Computed values

[r2SCAN+D3] Ag4V2O7 (Pbca): formation energy per atom = -1.46 eV per atom
[rev-vdW-DF2] PbCu2O2 (C2/c): formation energy per atom = -0.78 eV per atom
[revPBE] A15 V3Sn (Pm-3n): unit-cell edge length a = 4.990 angstrom [experiment: a = 4.96 Å (X-ray diffraction)]
[r2SCAN0] Ag6Mo10O33 (P-1): unit-cell edge length a = 7.491 angstrom, length of lattice vector b = 8.245 angstrom, lattice constant c = 11.275 angstrom, unit cell angle ∠(b, c) = 83.03 °, angle between the a and c axes = 77.04 °, interaxial angle gamma = 74.00 °
[RPBE] NaLiHSiB3O8 (P2_1/c): shear modulus of a randomly oriented polycrystal = 33.6 GPa, E_iso = 81.8 GPa, ν (polycrystalline) = 0.215, elastic stiffness c11 = 116 GPa, elastic stiffness c12 = 21.1 GPa, elastic stiffness c13 = 9.1 GPa
[revTPSS] Zr5Ge3 (P6_3/mcm): formation energy per atom = -0.94 eV per atom
[revPBE+D3] α-ThSi2-type LaSi2 (I41/amd): formation energy per atom = -0.76 eV per atom [experiment: formation enthalpy -44.4 kcal/mol, or -0.642 eV/atom (298 K)]
[r2SCAN meta-GGA] CsSbS2 (P2_1/c): unit-cell edge length a = 7.840 angstrom, length of lattice vector b = 9.904 angstrom, lattice constant c = 7.125 angstrom [experiment: a = 7.715, c = 7.059 Å (structure determination, on the paper's own axes)]
[DFT (PBEsol)] hexagonal Laves phase ScFe2 (P6_3/mmc): formation energy per atom = -0.26 eV per atom
[DFT (PBEsol)] Ga4SnSe7 (Pc): V/N = 26.2 Å3/atom [experiment: volume 26.25 Å³/atom (293 K, diffraction)]
[r2SCAN0] K2Te (Fm-3m): unit-cell edge length a = 8.164 angstrom [experiment: a = 8.168 Å (antifluorite)]
[LAK] CdTe: formation energy per atom = -0.63 eV per atom [experiment: formation enthalpy -102.6 kJ/mol (298 K)]
[DFT-LDA] diaspore (AlO(OH)): shear modulus of a randomly oriented polycrystal = 130 GPa, E_iso = 314 GPa, ν (polycrystalline) = 0.207, elastic stiffness c11 = 382 GPa, elastic stiffness c12 = 99.8 GPa, elastic stiffness c13 = 98.2 GPa [experiment: shear modulus 117.2 GPa (by Brillouin spectroscopy, on a single crystal)]
[r2SCAN meta-GGA] vacancy-ordered double perovskite Cs2SnBr6: V/N = 36.9 Å3/atom
[SCAN] V2GeC MAX phase: V/N = 11.6 Å3/atom
[HSE06+D3] Ta (Im-3m): V/N = 17.2 Å3/atom [experiment: volume 18.06 Å³/atom (diffraction)]